First-principles data

[DFT (PBEsol)] sodium bismuth tetrafluoride (NaBiF₄) in R3̄m, no. 166, (112̄0) surface, 6.2 Å thin film: ionization energy = 6.48 eV
[HSEsol] tungsten disulphide (WS₂), sheet, biaxial strain ε_∥ = +1.2%: ionization energy = 6.23 eV
[r2SCAN+D4] SrH2, (001) film, about 14 Å thick, with F for the outermost H: ionization energy = 4.31 eV
[DFT (PBEsol)] Zr₄CAs₄ in I4/mmm, no. 139, (100) surface, 9.3 Å thin film: ionization energy = 4.50 eV
[PBE+rVV10L] Mg₂ZnO₃ in P3̄m1, no. 164, (101̄0) surface, 5.2 Å thin film: ionization energy = 5.56 eV
[rVV10] Zn₂PBr in R3m, no. 160, sheet, 1-layer (remark: doubtful): ionization energy = 4.21 eV
[r2SCAN meta-GGA] GaAlP2 in P3m1, (11-20) surface, 7.7 Å film: ionization energy = 5.94 eV
[DFT-LDA] BAs in P3m1, sheet, 1 layer: ionization energy = 5.05 eV
[DFT (PBEsol)] In4AlP2As3 in I-4m2, (100) surface, 4.2 Å film: ionization energy = 5.25 eV
[optB86b-vdW] β-gallium(II) selenide, sheet, 1-layer: ionization energy = 5.94 eV; vs expt.: GaSe (P-6m2): ionisation energy 5.4 eV (ultraviolet photoemission in ultrahigh vacuum)
[RPBE] rock-salt PbTe in Fm-3m, (001) surface, 9.8 Å film: ionization energy = 4.49 eV; vs expt.: PbTe (Fm-3m): ionisation energy 5 eV (photoemission threshold)
[PBE0] Ti₄N₄Cl₃Br in Fmm2, no. 42, sheet, 1-layer (remark: doubtful): ionization energy = 7.55 eV